DFT results

compound & space group & functional & remark & result & experimental value \\
\hline
Mn4Si3P & R3 & r²SCAN & - & largest atomic moment 2.04 μB; magnetisation 0.90 T; size of the spin polarisation at Fermi level 55 %; lead of parallel spins over the best other order 41 meV per magnetic atom & - \\
AgPdO3 & Cmmm & r²SCANh & the magnetic order is undecided & largest atomic moment 0.28 μB; magnetisation 0.11 T; lead of parallel spins over the best other order 2 meV per magnetic atom & - \\
Cu(NO3)2 & Fdd2 & r²SCAN+U+rVV10 & the magnetic order is undecided & largest atomic moment 0.70 μB; magnetisation 0.00 T; lead of parallel spins over the best other order 0.0 meV per magnetic atom & - \\
Ac2CuO4 & P4/nmm & r²SCAN & - & largest atomic moment 0.50 μB; magnetisation 0.00 T & - \\
Hf$_{18}$Sn$_{5}$OsO$_{48}$ & C2 & r²SCAN & the magnetic order is undecided & largest atomic moment 1.00 μB; magnetisation 0.03 T; lead of parallel spins over the best other order 0.0 meV per magnetic atom & - \\
K$_{18}$Ni$_{10}$Sn$_{11}$O$_{40}$ & P1 & r²SCAN+U & the magnetic order is undecided & largest atomic moment 1.70 μB; magnetisation 0.00 T; lead of parallel spins over the best other order -1 meV per magnetic atom & - \\
TlCu$_{2}$O$_{4}$ & I4$_{1}$/a & r²SCAN+U+rVV10 & - & largest atomic moment 0.62 μB; magnetisation 0.00 T & - \\
Ni$_{3}$Pd & I4/mmm & r²SCAN & - & largest atomic moment 0.88 μB; magnetisation 0.67 T; size of the spin polarisation at Fermi level 78 %; lead of parallel spins over the best other order 85 meV per magnetic atom & Ni0.75Pd0.25 (alloy, Fm-3m): saturation moment per atom = 0.59 μB \\